Ba4Al5 [P-3m1] | r²SCAN | net spin moment: 0.00 μB/atom
CsAlSi (cesium aluminum silicide) [No. 129], (001) face | GGA-PBE | specific surface energy: 0.01 J/m2
ZrSn₃O₈ (zirconium tin oxide) [No. 3] | r²SCAN | V/N: 12.0 Å³/atom
P-doped ZnTe (10^16.89 cm⁻³) grown at 1000 °C with an anion share of 0.31 | VASP (PBEsol) (remark: in holes, at the solubility limit) | common logarithm of the doping limit per cubic centimetre: 20.28
kagome metal CsTi₃Bi₅ (0001), another cut | r2SCAN+rVV10 | specific surface energy: 0.35 J/m2
Sr₃B₂N₄ [No. 221] | r²SCAN | heat of formation: -1.28 eV/atom
Na₄O(SO₄) [No. 82] | r²SCAN | calculated density: 2.33 g/cm^3 | formation energy ΔEcp relative to the most competing phases: 104 meV per atom | cohesive energy: 3.84 eV/atom
LuAuSi [P-6m2] | r2SCAN+rVV10 | heat of formation: -0.84 eV/atom
Sr3Sc2O5Br2 [I4/mmm] | DD-r2SCANH with spin-orbit coupling | calculated band gap: 7.08 eV
GeCl₄ [No. 14] | vdW-DF-cx | V/N: 31.6 Å³/atom; vs experiment: volume 29.76 Å³/atom (193 K, diffraction)
ThSnTe₃ (thorium tin telluride) [No. 62], In incorporated on the Sn sublattice (InSn) | r2SCAN+rVV10, against HSE06's band edges | donor ionisation energy (EC − ED): 1.23 eV | EA − EV: 0.52 eV | deepest defect transition level, from the nearer of the VBM and CBM: 0.52 eV
negatively charged NV center in cubic SiC strained by (+2%, +2%, +2%) with ¹³C and ²⁹Si abundances of 1.1% and 4.7% | VASP (PBE) and PyCCE | Fermi contact interaction for carbon-13 at C1: 34.2 MHz | nuclear memories per centre: 0.556 | free-induction decay time T2*: 2.47 µs
B-doped Ge (10^20.47 cm⁻³) grown at 900 °C | VASP (PBEsol) (remark: in holes, at the solubility limit) | common logarithm of the doping limit per cubic centimetre: 19.72
Ir₃Si (iridium silicide) [No. 140], compare: mixture | RPBE against the same mixture | RPBE formation energy with respect to the mixture of competing phases: 16 meV per atom
Ca₂CuGaC₆ (calcium copper gallium carbide) [No. 187] | r²SCAN | calculated density: 3.47 g/cm^3 | formation energy ΔEcp relative to the most competing phases: 5 meV per atom | cohesive energy: 5.87 eV/atom | density of states at the Fermi energy: 0.36 per eV per atom
Sr₃Be₄N₄Te [No. 125] | DD-r2SCANH with spin-orbit coupling | DD-r2SCANH minimum direct gap minus fundamental gap: 0.27 eV